[mBEEF] SnAg2MgSe4 in I-42m, In_{Sn} center, substitution level 1/4: calculated largest spacing between adjacent energy levels near the Fermi level = 0.564 eV, calculated E_LUMO − E_HOMO = 0.000 eV
[r2SCAN] Mo3Ti2(11-20) surface in R-3m, 6.6-Å-thick slab: mean density of states in a window of roughly ±0.2 eV centred on EF = 1.078 states/eV per atom
[HSE06] SnTi3 in Pm-3n, Ti_{Sn}^{×} center, Sn-rich environment, 32 atoms per supercell (remark: doubtful: it includes the strain energy of another functional's geometry): defect formation enthalpy ΔHf = 1.28 eV
[PET-OMat-S (machine-learned potential)] CuRh2Nb in P4/mmm, V_{Cu}^{×} center, 32-atom cell, chemical potentials of the pure elements: defect formation enthalpy ΔHf = 1.70 eV
[PBEsol] Ti4Ba4P7N in I-42m: enthalpy of formation = -1.09 eV per atom
[HSE06] Ni3O8 in R-3, S substituting for O (4-fold site), 1 in 24 (remark: not the ground state; doubtful: it includes the strain energy of another functional's geometry): energy of substitution = 0.64 eV
[r2SCAN] Co4Ti5ZrSi6 in Amm2: enthalpy of formation = -0.76 eV per atom
[LDA] YIn7 in Fm-3m, Ga substituting for In (next to 12 In), 1 in 28: mean density of states in a window of roughly ±0.4 eV centred on EF = 0.483 states/eV per atom
[r2SCAN] Be2SeTe in I-42d, P substituting for Se, 1 in 16: energy of substitution = 2.12 eV
[r2SCAN] Y3ScIn4, (110) film, about 10 Å thick, with Ga for the outermost In: mean density of states in a window of roughly ±0.2 eV centred on EF = 0.686 states/eV per atom
[PBEsol] Ag4AuPd in C2/m, V_{Ag}^{×} center (next to 7 Ag, 2 Au and 3 Pd), 36-atom cell, chemical potentials of the pure elements: defect formation enthalpy ΔHf = 1.13 eV
[PBEsol] SnNiPdTi in F-43m, V_{Pd}^{×} center, 32-atom cell, chemical potentials of the pure elements: defect formation enthalpy ΔHf = 0.82 eV
[SevenNet-0 (machine-learned potential)] Zn4Sn4AsP5Sb2 in P1: bulk modulus B = 55 GPa
[r2SCAN] ytterbium(II) bromide in Pbcn, La_{Yb} center, substitution level 1/8 (remark: doubtful): cell parameter a = 6.612 Å, lattice constant b = 8.213 Å, c-axis length = 7.312 Å, avg. dopant–NN distance (6 neighbors) = 3.028 Å, relative change in volume per atom = 1.399 %
[HSE06] tetragonal GeP in I4mm, (110) surface, 7.5 Å film: calculated Eg = 0.00 eV [experiment: bulk GeP (C2/m): band gap = 0.9 eV]
[r2SCAN+SOC] AlWN2 in P3m1, V_{Al}^{×} center (site 1 of 2), 32-atom cell, chemical potentials of the pure elements (remark: doubtful: it includes the strain energy of another functional's geometry): defect formation enthalpy ΔHf = 5.43 eV
[PET-OMat-S (machine-learned potential)] CoFeBaP2(100) surface in I-4m2, 5.6-Å-thick slab: specific surface energy = 1.25 J m-2
[r2SCAN] Co5Mo in P-62m, Ir_{Co} center (next to 9 Co and 3 Mo), substitution level 1/30 (remark: doubtful): mean density of states in a window of roughly ±0.4 eV centred on EF = 1.002 states/eV per atom, spin polarization near the Fermi level = -35.30 %, largest atomic spin magnetic moment = 1.640 μB
[r2SCAN] epsilon-Fe3Ge: enthalpy of formation = -0.04 eV per atom
[PBEsol+DMFT] Ir3Ni in Pmmm, (110) surface, 4.4 Å film: calculated Eg = 0.00 eV
[PET-OMat-S (machine-learned potential)] Ti3Zr3Ge2Si(10-10) surface in P-62m, 12.1-Å-thick slab: specific surface energy = 1.93 J m-2
[PBEsol] La8P3NS3 in R-3m, Te_{P} center, substitution level 1/6: energy of substitution = 0.38 eV
[LDA] In3AuPd12 in P4/mmm, Pb_{In} center (site 2 of 2), substitution level 1/6 (remark: doubtful: it includes the strain energy of another functional's geometry): energy of substitution = 0.76 eV
[BEEF-vdW] In2Ga2P3As in Pm, Ge substituting for In (site 1 of 4), 1 in 8 (remark: doubtful: it includes the strain energy of another functional's geometry): energy of substitution = 1.00 eV
[r2SCAN] GaIn2PAs2 in P1: cell parameter a = 5.884 Å, lattice constant b = 7.226 Å, c-axis length = 8.326 Å
[mBEEF] Y4AuAg3 in P4/mmm: mean density of states in a window of roughly ±0.4 eV centred on EF = 0.644 states/eV per atom
[HSE06] CoNb(10-10) surface in P6_3/mmc, 4.3-Å-thick slab: mean density of states in a window of roughly ±0.2 eV centred on EF = 0.495 states/eV per atom, spin polarization near the Fermi level = 21.58 %, largest atomic spin magnetic moment = 1.977 μB
[r2SCAN+D3(BJ)-ATM] VY2PO8 in I-4m2, F_{O} center (next to 1 P), substitution level 1/24: energy of substitution = 1.11 eV
[HSE06] lithium gallium oxide(110) surface in I-42d, 7.9-Å-thick slab: average nearest-neighbor distance = 1.824 Å, slab thickness d between the centres of the outermost atoms = 6.460 Å, minimum atomic pair distance r_min = 1.722 Å
[r2SCAN+rVV10] MnSb2O6 in P-31m, (11-20) surface, 10.4 Å film: largest atomic spin magnetic moment = 4.432 μB
[r2SCAN] GaZn2Ti3(110) surface in P4/mmm, 7.9-Å-thick slab: specific surface energy = 1.79 J m-2
[PBEsol] HgZnSSe in Pm, (010) surface, 10.1 Å film: specific surface energy = 0.24 J m-2